gas-phase dissociation LaCl2(OMe) → LaCl2 + OCH3 | ωB97M-V//ωB97X-D3(BJ) (remark: not checked against measurements) | bond dissociation energy at 0 K 5.03 eV
Sr-Pd-Tl compound SrPdTl2 (Cmcm), after r2SCAN structural relaxation, unit cell with a < c < b | r2SCAN + Boltzmann transport with a constant mean free path (remark: this method missed its lab check; a component's sign depends on the scattering that is assumed) | ordinary weak-field Hall coefficient at 295 K (negative if electron-like) (field along a) -2.82 ×10⁻¹⁰ m³/C | ordinary weak-field Hall coefficient at 295 K (negative if electron-like) (field along b) -0.774 ×10⁻¹⁰ m³/C | ordinary weak-field Hall coefficient at 295 K (negative if electron-like) (field along c) -1.25 ×10⁻¹⁰ m³/C | ordinary weak-field Hall coefficient at 295 K (negative if electron-like) (averaged over directions) -1.61 ×10⁻¹⁰ m³/C
SiCl2(PH3)(g) dissociating to SiCl2(g) and PH3(g) | PBE0-D3(BJ)//ωB97X-D3(BJ) (remark: not checked against measurements) | bond dissociation energy at 0 K 0.47 eV
gallium arsenide (F-43m), lattice As atom given an initial recoil energy, one simulation of a primary knock-on atom with 4 bonds to gallium, 0 K cell of 144 atoms, launched with 11.9 eV roughly 3° off [111] and 68° from head-on toward a bonded neighbor, launch line passing 2.1 Å from the gallium atom 4.2 Å ahead | HSE06 on r2SCAN geometries (remark: not checked against measurements) | potential energy over the perfect crystal's (at the trajectory's highest frame) 11.01 eV
2×1-reconstructed Si0.5Ge0.5(100) surface, one H per dimer atom, after 6.5 H per square nanometre are replaced by Cl, reaction H(surface) + 1/2 Cl2(g) → Cl(surface) + 1/2 H2(g), surface unit cell of 1.23 nm² | r2SCAN+rVV10 (remark: this method missed its lab check on metals; one random arrangement of the alloy) | mean reaction energy (from zero up to this coverage) -1.67 eV
free-standing ZrO2 slab (parent phase: polar orthorhombic Pca21, orientation: (100), cation layers: 7), uncapped clean surfaces, c-axis polar | HSE06 on r2SCAN+rVV10 geometries (remark: not checked against measurements) | surface energy (mean of both faces) 1.38 J/m² | energy relative to the bulk monoclinic (P21/c) phase 378.5 meV per cation | energy of the crystal that it was cut from relative to the bulk monoclinic (P21/c) phase 62.7 meV per cation | magnitude of the difference between its faces' vacuum levels 0.01 eV
yttrium germanide YGe3 (Cmcm), r2SCAN cell and atomic positions, with b > a > c | LAK + Boltzmann transport with a constant mean free path (remark: the same calculation in r2SCAN missed its lab check; so anisotropic that a polycrystal's value can lie far from the mean) | ordinary weak-field Hall coefficient at 295 K (negative if electron-like) (field along a) -2.51 ×10⁻¹⁰ m³/C | ordinary weak-field Hall coefficient at 295 K (negative if electron-like) (field along b) 3.50 ×10⁻¹⁰ m³/C | ordinary weak-field Hall coefficient at 295 K (negative if electron-like) (field along c) 0.289 ×10⁻¹⁰ m³/C | ordinary weak-field Hall coefficient at 295 K (negative if electron-like) (averaged over directions) 0.426 ×10⁻¹⁰ m³/C
bare TiN(100), reaction HfCp(NMe2)3 → C11H22HfN3* + H* (by C-H scission, with the H going to the surface's N; HfCp(NMe2)3 = (cyclopentadienyl)tris(dimethylamido)hafnium), 1.16 nm² cell | RPBE//r2SCAN+rVV10 (remark: r2SCAN+rVV10 missed its lab check on barriers; crowded by its periodic images) | activation barrier (from the adsorbed state) 1.36 eV | transition-state energy (relative to the separated reactants) 3.04 eV
one Fe atom on free-standing graphene with a divacancy whose 4 rim atoms are each terminated by one H | HSE06+rVV10 on r2SCAN+rVV10 geometries (remark: not checked against measurements) | barrier to pass through the sheet from where it lands 0.72 eV | barrier to pass through the sheet from its deepest site 0.72 eV
Ir(111) (clean surface), MoOCl4 adsorbed, 10 Pa gas pressure, 1.02 nm² cell | transition-state theory on optB88-vdW//r2SCAN+rVV10 (remark: not checked against measurements; a lower, reacted state exists; the adsorbed molecule has a nearly broken bond) | log10 of the equilibrium fractional coverage by the intact molecule, ignoring reactions (250 °C) 0.0
neopentane adsorbed on α-cristobalite SiO2(101) with 4.9 single silanols per nm², not dissociated, surface concentration 0.61E14 cm-2 | RPBE-D3//r2SCAN+rVV10 (remark: the same calculation in r2SCAN+rVV10 missed its lab check) | adsorption energy (negative if bound) -0.33 eV
D019 La3Al | r2SCAN | lattice constant a 7.249 Å | lattice constant c 5.444 Å; vs experiment: a = 7.25 Å (polycrystal, X-ray diffraction)
gaseous Mo(N(SiH3)2)F5 | ωB97X-D3(BJ) | dipole moment 4.90 D
an extra Al atom in phosphosilicate glass with one P to eight Si, charge +3, Fermi level at mid-gap, mean over cells' lowest sites | r2SCAN+rVV10 on r2SCAN geometries (remark: not checked against measurements; the glass is a bond-switching model) | solution energy (against bulk Al) 2.40 eV | solution energy (against a free Al atom) -1.34 eV
Lu-Cu compound LuCu2 (Imma), structure optimized with r2SCAN, axes chosen so that c > b > a | HSE06 | product ρλ of resistivity and mean free path (constant mean free path, along a) 8.01 ×10⁻¹⁶ Ω m² | product ρλ of resistivity and mean free path (constant mean free path, along b) 14.2 ×10⁻¹⁶ Ω m² | product ρλ of resistivity and mean free path (constant mean free path, along c) 14.8 ×10⁻¹⁶ Ω m² | product ρλ of resistivity and mean free path (constant mean free path, from the conductivity's mean over directions) 11.4 ×10⁻¹⁶ Ω m²
gaseous [BiBr3]2 | PBE0-D3(BJ) | shortest Bi-Br distance (centre to ligand) 2.592 Å | longest Bi-Br distance (centre to ligand) 3.481 Å | intrinsic atomic orbital charge on the central Bi 0.97 e | Bader charge on the central Bi 1.41 e | distance between the two central atoms 4.085 Å
calcium nickel boride CaNi12B6 (R-3m), r2SCAN-relaxed structure | r2SCAN | mean Fermi velocity 3.13 ×10⁵ m/s
TiO2 in the rutile structure with Ti partially replaced by Al and Ta (1 and 1, respectively, in 8 formula units), lowest-energy configuration found, (101) film coherently strained to SnO2, space group P1 | PBEsol (remark: not checked against measurements; for one orientation of the dopants) | strain energy relative to the stress-free cell 121.6 meV per formula unit | mean in-plane stress (positive if tensile) 11.0 GPa | strain imposed on the film's plane through the basal lattice constant (positive if tensile) 3.85 % | strain imposed on the film's plane through lattice constant c (positive if tensile) 8.90 %
GeS2 with an amorphous structure, one He atom, in the limiting constriction of one cell, whose centre lies 2.38 Å from the nearest atom of the undistorted network, shortest contact 2.63 Å for He···S | r2SCAN+rVV10 (remark: not checked against measurements; a learned potential made the glass; a lower path may be missing) | barrier to permeation (highest point of the easiest path through the glass, relative to the free gas) 0.21 eV | barrier to diffusion (highest point of the easiest path through the glass, relative to the lowest site) 0.21 eV | zero-point correction to the barrier to permeation 0.03 eV
B2 IrAl (Pm-3m) | r2SCAN (remark: not checked against measurements) | squared Drude plasma energy 19.0 eV²
reaction WO2Cl2(g) + 5/2 Si2H6(g) → WSi2(s) + SiCl2(g) + 2 SiO(g) + 15/2 H2(g) | rev-vdW-DF2 (remark: this method missed its lab check, putting depositions too far uphill) | electronic reaction energy 1.57 eV | reaction free energy with each gas at 1 bar (200 °C) -2.58 eV | reaction free energy with each gas at 1 bar (300 °C) -3.36 eV | reaction free energy with each gas at 1 bar (400 °C) -4.15 eV
the reaction CH2CHCH2* + O* → CH2CCH2* + OH* on Mo(321) | rev-vdW-DF2 (remark: this method missed its lab check) | activation barrier from the separately adsorbed reactants 1.60 eV
O-deficient, Sr-doped monoclinic HfO2 (P21/c), 9.38% of cation sites holding Sr and 4.69% of O sites empty for charge neutrality, zero stress, one Hf29Sr3O61 special quasirandom structure (SQS) | HSE06 (remark: not checked against measurements) | mean optical permittivity 4.11
transition state for gas-phase ligand exchange between MoO2Cl2 and SiH2Cl2 to give MoH(O)2Cl and SiHCl3, S = 0 pathway | ωB97X-D3(BJ) | magnitude of the imaginary frequency 114 cm-1 | Mo-Si distance (additional bond between the two reactants) 3.12 Å | Mo-Si Mayer bond order (additional bond between the two reactants) 0.20 | total Hirshfeld charge on the first reactant's atoms 0.02 e